Calculated properties

Ta4C5 (I4/m) (+2% biaxial strain in the (001) plane, other dimensions held) was studied in DFT (PBE), where its computed bandgap energy equals 0.00 eV.
Within PBEsol0, yttrium scandium gallium nitride (YScGa<sub>4</sub>N<sub>6</sub>) (Cm) is found to have a computed bandgap energy of 4.54 eV.
magnesium lanthanum oxide (MgLa<sub>2</sub>O<sub>4</sub>) (I4/mmm) was studied in LAK, where its computed bandgap energy equals 2.99 eV.
Within HSEsol, wurtzite GaN (P63mc) is found to have a computed bandgap energy of 2.88 eV. Measurements on GaN (P63mc) find a band gap of 3.4 eV (hexagonal).
Within HSEsol, FeSi-type RuSi (P213) is found to have a computed bandgap energy of 0.74 eV. In the lab, it shows a band gap of 0.31 eV (activated resistivity).
Within DFT (r2SCAN), zinc cadmium indium selenide (ZnCdIn<sub>4</sub>Se<sub>8</sub>) (C2) is found to have a computed bandgap energy of 1.43 eV.
thallium gold copper oxide (Tl<sub>2</sub>AuCuO<sub>2</sub>) (C2/m) was studied in B3LYP, where its computed bandgap energy equals 1.98 eV.
Within hybrid DFT (HSE06), Pb2TiSnO6 (Pmm2) (+1.5% biaxial strain in the (001) plane) is found to have a computed bandgap energy of 3.36 eV.